Simulation summary

compound & space group & system & experimental value & functional & mean atomic volume [Å³ per atom] \\
\hline
HfTi3O8 & Amm2 & - & - & PBEsol & 10.9 \\
half-Heusler MgNiBi & F-43m, No. 216 & at 1 GPa & - & r2SCAN & 19.6 \\
AlCu & R-3m & - & AlCu (C2/m): volume = 14.03 Å³/atom (diffraction) & PBE & 13.8 \\
Ge & Ia-3 & - & Ge (Fd-3m): volume = 22.64 Å³/atom (298 K, diffraction) & PET-OMat-S (machine-learned potential) & 21.8 \\
Li6ZnO4 (lithium zinc oxide) & P42/nmc, No. 137 & +0.5% biaxial strain in the (001) plane & - & rigid-ion Morse (force field) & 9.1 \\
CuAl3 intermetallic & P4/mmm, No. 123 & - & - & MACE-MPA-0 (machine-learned potential) & 15.1 \\
Sc5Al2N7 (scandium aluminum nitride) & R-3m, No. 166 & +1% uniaxial strain along [0001] & - & PET-MAD-S 1.6 (machine-learned potential) & 10.5 \\
orthorhombic perovskite calcium ruthenium trioxide & - & +1.6% uniaxial strain along [100] & unstrained CaRuO3 (Pnma): volume = 11.29 Å³/atom (diffraction) & PBEsol & 11.1 \\